## AgCuZnGeS4 (space group #82)
PBEsol results
C13: 67.08 GPa
C33: 102.8 GPa
C44: 38.24 GPa
Voigt-Reuss-Hill Poisson ratio ν_VRH: 0.342
aggregate compressional wave velocity VP: 4.960 km/s
isotropic aggregate VS: 2.430 km/s

## Ti2PtPd (space group #123)
LDA (VWN) results
average DOS within approximately ±0.2 eV of the Fermi level: 1.088 states/eV per atom
⟨vF⟩: 3.860 10⁵ m/s

## Al2Sn2Se3S (space group Fmm2)
LAK results
theoretical band gap: 0.00 eV

## SbAlO2S (space group #99)
r2SCAN results
remark: without LO-TO splitting
highest-frequency Γ mode without LO–TO splitting: 600 cm-1

## NiCoSi2 (space group #4)
mBEEF results
average DOS within approximately ±0.2 eV of the Fermi level: 0.386 states/eV per atom

## MgO (space group #225)
LC-ωPBE results
theoretical band gap: 12.29 eV
measured: band gap = 7.8 eV

## 1T-NbTe2, ε_[1-100] = -1%, uniaxial
HSE06+D3(BJ) results
theoretical band gap: 0.00 eV
measured: unstrained NbTe2 (C2/m): band gap = 0 eV (a metal, no gap)

## Sr2MgCu (space group P4mm)
PBEsol results
ρ(300 K): 23.8 uOhm cm

## Y6Si3Te2S (space group #12)
HSE06 results
average volume per atom: 25.6 Å^3/atom

## Rb2SeBr4 (space group I4/mmm)
SG4 results
remark: without LO-TO splitting
highest-frequency Γ mode without LO–TO splitting: 183 cm-1

## Y3AsTe2 (space group #164), biaxially strained by +0.75% in the (0001) plane
PBEsol results
average volume per atom: 26.8 Å^3/atom

## TaMo3Au2 (space group Amm2)
MS-PBEl results
average DOS within approximately ±0.2 eV of the Fermi level: 0.661 states/eV per atom

## Sc3Bi2Se (space group #71)
PBEsol results
lowest Γ-point phonon frequency excluding acoustic modes (imaginary reported as negative): 42.46 cm-1

## Ba4Pb2BiAsSb2 (space group #6)
PBEsol results
lowest Γ-point phonon frequency excluding acoustic modes (imaginary reported as negative): 21.96 cm-1

## TiAu2Cu (space group #99)
SevenNet-l3i5 (machine-learned potential) results
lowest Γ-point phonon frequency excluding acoustic modes (imaginary reported as negative): 63.65 cm-1

## LaTeF (space group #187)
PET-MAD-S 1.6 (machine-learned potential) results
formation energy per atom: -3.11 eV/atom